DFT results

Task: estimate the r²SCAN result for the (001) surface of Ti4TaN4 (I4/m) (remark: on (001), next to Ti).
Answer: r2SCAN E_act for H2_ads dissociation 0.49 eV, r²SCAN barrier height Eb for dissociative chemisorption of gaseous H2 0.355 eV and DFT-r2SCAN transition-state energy for bond cleavage in H2 0.36 eV

Q: What does r²SCAN give for copper gallium telluride (CuGa2Te4) (I-4)?
A: The formation enthalpy is -0.30 eV/atom.

Task: estimate the r²SCAN+rVV10 result for LaGaOSe2 (Pca21).
Answer: K0 59 GPa

Task: estimate the HSE result for Zn2Ge2AsP3 (C2).
Answer: calculated band gap 1.79 eV

Task: estimate the r²SCAN result for a (211)-oriented surface of CsCl-type ScZn.
Answer: work function φ 3.55 eV

Q: What does r²SCAN give for a (211)-oriented surface of scandium iridium germanide (Sc4Ir7Ge6) (Im-3m)?
A: The surface energy per unit area is 1.88 J/m².

Task: estimate the r²SCAN result for rubidium silver tantalum sulfide (Rb2AgTaS4) (Fddd).
Answer: ε_elec from r2SCAN 3.85

Q: What does r²SCAN+rVV10 give for zirconium oxide (Zr3O2) (R-3m)?
A: The K0 is 189 GPa.

Q: What does r²SCAN give for Rb3BAs2 (C2/c)?
A: The shear elastic modulus is 8 GPa and the Young's modulus (Y) is 20 GPa.

Q: What does the study of doping limits (r²SCAN+rVV10, against HSE06's band edges) give for chalcopyrite copper aluminum telluride?
A: The E_pin(p-type) − E_VBM is -0.33 eV, the EC − EF at the n-type doping limit is 1.44 eV and the max(n-type doping limit below CBM, p-type doping limit above VBM) is 1.44 eV.

Q: What does r²SCAN, against HSE06's band edges give for Al_Ti in scandium titanium oxide (Sc2TiO5) (Cmc21)?
A: The EC − ED is 3.86 eV.

Task: estimate the the study of adsorption in HSE06+D4 (starting from r²SCAN+rVV10's structures) result for a (001)-oriented surface of AgIn2AsTe2 (I-4m2) (remark: at this coverage).
Answer: energy of adsorption of hydrogen from D4-corrected HSE06 1.71 eV

Q: What does r²SCAN give for iridium germanide (IrGe) (Pnma)?
A: The cell volume per atom is 15.6 A^3/atom.
Experiment gives it a volume of 15.37 Å³/atom (diffraction).

Task: estimate the r²SCAN result for praseodymium protactinium oxide (Pr2Pa2O7) (Fd-3m).
Answer: formation enthalpy -3.77 eV/atom

Task: estimate the HSE result for spinel magnesium ferrite.
Answer: magnetic moment 1.43 Bohr magnetons per atom
Experimentally, MgFe2O4 (Fd-3m) has a saturation moment per atom of 0.157 μB (spinel, 0 K).

Task: estimate the r²SCAN result for beryllium aluminum boride (BeAlB) (F-43m).
Answer: cell volume per atom 10.1 A^3/atom

Task: estimate the r²SCAN result for a (10-1)-oriented surface of zinc iridium tungsten nitride (Zn18IrW17N36) (P1).
Answer: surface energy per unit area 1.77 J/m²

Q: What does HSE give for zirconium tin sulfide (ZrSn2S4) (Pbam)?
A: The calculated minimum direct band gap is 1.09 eV and the calculated band-gap energy (incl. SOC) is 0.93 eV.

Q: What does vdW-DF3-opt2 give for ZrSeS2 (P21/m)?
A: The cell volume per atom is 22.0 A^3/atom.

Task: estimate the r²SCAN result for scandium hafnium nitride (ScHf5N6) (C2/m).
Answer: K0 271 GPa

Q: What does r²SCAN give for TaS (P-6m2)?
A: The cell volume per atom is 15.3 A^3/atom.

Q: What does r²SCAN+U give for strontium mercury vanadium oxide (Sr3HgV12O32) (C2/m)?
A: The calculated band gap is 1.00 eV.

Task: estimate the r²SCAN+rVV10 result for Cd2SbBr (I-42d).
Answer: magnetic moment 0.00 Bohr magnetons per atom

Q: What does HSE give for silver gallium chromium oxide (Ag8Ga7CrO16) (R-3m)?
A: The magnetic moment is 0.00 Bohr magnetons per atom.

Q: What does evGW0 from r²SCAN give for dimorphite (tetraarsenic trisulfide) (Pnma)?
A: The lowest direct quasiparticle bandgap at the evGW₀ level is 3.59 eV.

Task: estimate the r²SCAN result for titanium tin oxide (Ti2Sn3O10) (Cmm2).
Answer: magnetic moment 0.00 Bohr magnetons per atom

Task: estimate the a hydrogen-like model (on r²SCAN's band mass) result for Vac_Cu in stannite Cu2HgSnSe4 (remark: a hydrogen-like estimate).
Answer: EA − E_VBM of the defect (HSE06) 0.12 eV

Task: estimate the r²SCAN+U result for strontium nickel palladium oxide (Sr16Ni15PdO48) (Cm).
Answer: formation enthalpy -1.86 eV/atom

Task: estimate the r²SCAN result for Ta8Zn intermetallic (I4/mmm).
Answer: cell volume per atom 17.6 A^3/atom

Task: estimate the r²SCAN+rVV10 result for a (11-1)-oriented surface of tin iridium oxide (SnIr2O6) (C2/m).
Answer: surface energy per unit area 1.87 J/m²

Q: What does r²SCAN give for LaSeF (P63/mmc)?
A: The magnetic moment is 0.00 Bohr magnetons per atom.

Q: What does HSEsol give for PbMg8Hg8Zn15Se32 (P-4)?
A: The cell volume per atom is 25.0 A^3/atom.